Simulation summary

Within BLYP, the FeCo2Ni(11-20) surface (space group R3m) (3.7-Å-thick slab) is found to have a density of electronic states g(E) within roughly 0.2 eV on either side of the Fermi level of 1.303 states/eV per atom, a spin polarization P close to the Fermi level of -76.08 % and a highest spin magnetic moment among all atomic sites of 3.000 μB. Within hybrid DFT (HSE06), the (100) surface of ZrTi3Ge2 (space group I4mm) (3.7 Å film) is found to have a density of electronic states g(E) within roughly 0.2 eV on either side of the Fermi level of 0.693 states/eV per atom. the NiAs-type scandium monotelluride(11-20) surface (14.1-Å-thick slab) was studied in hybrid DFT (HSE06), where its density of electronic states g(E) within roughly 0.2 eV on either side of the Fermi level equals 0.508 states/eV per atom. the SrSnS2F(100) surface (space group P4/nmm) (5.8-Å-thick slab) was studied in hybrid DFT (HSE06), where its density of electronic states g(E) within roughly 0.2 eV on either side of the Fermi level equals 0.206 states/eV per atom. Within vdW-DF-C09, Zr2TaSi2 (space group P4/mbm) is found to have a density of electronic states g(E) within roughly 0.2 eV on either side of the Fermi level of 0.414 states/eV per atom. Within DFT-LDA, the ordered InP0.8As0.2(11-20) surface (space group R-3m) (3.9-Å-thick slab) is found to have a density of electronic states g(E) within roughly 0.2 eV on either side of the Fermi level of 0.292 states/eV per atom. TaPt (space group P4/nmm) was studied in hybrid DFT (HSE06), where its density of electronic states g(E) within roughly 0.2 eV on either side of the Fermi level equals 0.323 states/eV per atom and its average Fermi velocity equals 7.410 10⁵ m/s. Within hybrid DFT (HSE06), SrMgCu2Ga2 (space group P-3m1) is found to have a density of electronic states g(E) within roughly 0.2 eV on either side of the Fermi level of 0.326 states/eV per atom. SrScAs (space group I4/mmm) was studied in hybrid DFT (HSE06), where its density of electronic states g(E) within roughly 0.2 eV on either side of the Fermi level equals 0.803 states/eV per atom. A (11-20) film of Ir2CoAl (about 8 Å thick, with Ag for the outermost Al) was studied in DFT-LDA, where its density of electronic states g(E) within roughly 0.2 eV on either side of the Fermi level equals 1.165 states/eV per atom, its spin polarization P close to the Fermi level equals -20.36 % and its highest spin magnetic moment among all atomic sites equals 1.397 μB. Within DFT (PBEsol), CoCu (space group R-3m) is found to have a density of electronic states g(E) within roughly 0.2 eV on either side of the Fermi level of 0.618 states/eV per atom, an average Fermi velocity of 4.390 10⁵ m/s, a spin polarization P close to the Fermi level of -47.15 %, a Hill-averaged shear modulus GH of 88.71 GPa, a VRH-averaged elastic modulus E of 232.2 GPa and a C11 of 372.6 GPa. Within DFT-LDA, UAuSn (space group P63/mmc) is found to have a density of electronic states g(E) within roughly 0.2 eV on either side of the Fermi level of 1.560 states/eV per atom, a spin polarization P close to the Fermi level of 43.87 % and a highest spin magnetic moment among all atomic sites of 2.120 μB. Measurements on UAuSn (alloy, P63/mmc) find an ordered moment of 1.1 μB (for U, neutron powder diffraction). Within DFT (r2SCAN), the (0001) surface of IrRh3Cu3 (space group P63/m) (4.3 Å film) is found to have a density of electronic states g(E) within roughly 0.2 eV on either side of the Fermi level of 1.218 states/eV per atom. Within DFT (PBEsol), the (11-20) surface of WCoNi2Si5 (space group P3m1) (5.6 Å film) is found to have a density of electronic states g(E) within roughly 0.2 eV on either side of the Fermi level of 0.598 states/eV per atom. Within r²SCAN+rVV10, the (100) surface of ScZrSi (space group P4/nmm) (8.0 Å film) is found to have a density of electronic states g(E) within roughly 0.2 eV on either side of the Fermi level of 0.944 states/eV per atom. The (110) surface of Sc2Zr2Ag (space group I4/mmm) (4.5 Å film) was studied in DFT (PBEsol) (remark: doubtful), where its density of electronic states g(E) within roughly 0.2 eV on either side of the Fermi level equals 1.405 states/eV per atom. The (100) surface of YbCuAs2 (space group P4/nmm) (9.7 Å film) was studied in BLYP, where its density of electronic states g(E) within roughly 0.2 eV on either side of the Fermi level equals 0.322 states/eV per atom. the IrIn2O6(001) surface (space group P42/mnm) (19.7-Å-thick slab) was studied in DFT (PBEsol), where its density of electronic states g(E) within roughly 0.2 eV on either side of the Fermi level equals 0.591 states/eV per atom, its spin polarization P close to the Fermi level equals 6.42 % and its highest spin magnetic moment among all atomic sites equals 0.109 μB. Within HSEsol, the SrCoSi(100) surface (space group P4/nmm) (3.9-Å-thick slab) is found to have a density of electronic states g(E) within roughly 0.2 eV on either side of the Fermi level of 0.437 states/eV per atom. the ScAuIn(10-10) surface (space group P-62m) (17.6-Å-thick slab) was studied in hybrid DFT (HSE06), where its density of electronic states g(E) within roughly 0.2 eV on either side of the Fermi level equals 0.358 states/eV per atom. Within DFT (r2SCAN), SrMgAgAl2 (space group Imm2) is found to have a density of electronic states g(E) within roughly 0.2 eV on either side of the Fermi level of 0.469 states/eV per atom. Within r²SCAN+SOC, the (110) surface of Sc2RuSn (space group P4/mmm) (9.1 Å film) (remark: doubtful) is found to have a density of electronic states g(E) within roughly 0.2 eV on either side of the Fermi level of 0.755 states/eV per atom. Ga2S2Te (space group R-3m) was studied in r²SCAN-L, where its density of electronic states g(E) within roughly 0.2 eV on either side of the Fermi level equals 0.234 states/eV per atom. Within hybrid DFT (HSE06), the (010) surface of Ca6PdAu5 (space group Cmmm) (7.5 Å film) (remark: doubtful) is found to have a density of electronic states g(E) within roughly 0.2 eV on either side of the Fermi level of 0.423 states/eV per atom.